Computed values

compound & symmetry & system & theory & result & measured \\
\hline
SnPb4Se4Te & Cm & - & HSE & theoretical lowest direct bandgap 0.640 eV & SnPb4Se4Te (alloy, Fm-3m): band gap = 0.14 eV (300 K, handbook value) \\
Ag2SrTe2 & P-3m1 & - & HISS & theoretical lowest direct bandgap 2.113 eV & - \\
HfTiSSe3 & Pm & - & HSE06+D3(BJ) & theoretical lowest direct bandgap 0.760 eV & - \\
CsCl2 & I4/mmm & (110) surface, 10.0 Å thick layer & DFT-LDA & theoretical lowest direct bandgap 2.769 eV & - \\
SnPdS4 & P2/m & - & HSE06+D3 & theoretical lowest direct bandgap 1.612 eV & - \\
InScS2 & P63/mmc & - & HSEsol & theoretical lowest direct bandgap 2.186 eV; hole effective mass mh* harmonically averaged over directions 0.286 m_0 & - \\
Pb3MgS4 & R-3m & (11-20) surface, 10.1 Å thick layer & HISS & theoretical lowest direct bandgap 1.241 eV & - \\
Ag2HgGeS3Te & Cm & (010) surface, 12.0 Å film & HISS & theoretical lowest direct bandgap 2.204 eV & - \\
ThRhSb & F-43m & - & HSEsol & theoretical lowest direct bandgap 1.686 eV & - \\
CaMgGe & P4/nmm & (001) surface, 14.6 Å film & HSE & theoretical lowest direct bandgap 0.575 eV & - \\
perovskite-type cadmium metagermanate & - & (001) surface, 10.5 Å thick layer & r²SCAN+D3(BJ)-ATM & theoretical lowest direct bandgap 1.760 eV & - \\
Au2ScYGe2 & P3m1 & (11-20) surface, 8.7 Å thick layer & HSE & theoretical lowest direct bandgap 0.397 eV & - \\
ScRbO2 & I-42d & (110) surface, 10.5 Å thick layer & SCAN+rVV10 & theoretical lowest direct bandgap 3.160 eV & - \\
lithium oxide (Li2O) & - & (311) film, thickness of about 14 Å, with substitution of the outermost Li by Ag & HSEsol & theoretical lowest direct bandgap 2.128 eV & - \\
Ba4Bi2S & C2/m & (001) surface, 8.4 Å film & HSE & theoretical lowest direct bandgap 1.018 eV & - \\
B4PAs2Sb & R3m & (11-20) surface, 3.4 Å thick layer & GGA-PBEsol & theoretical lowest direct bandgap 1.401 eV & - \\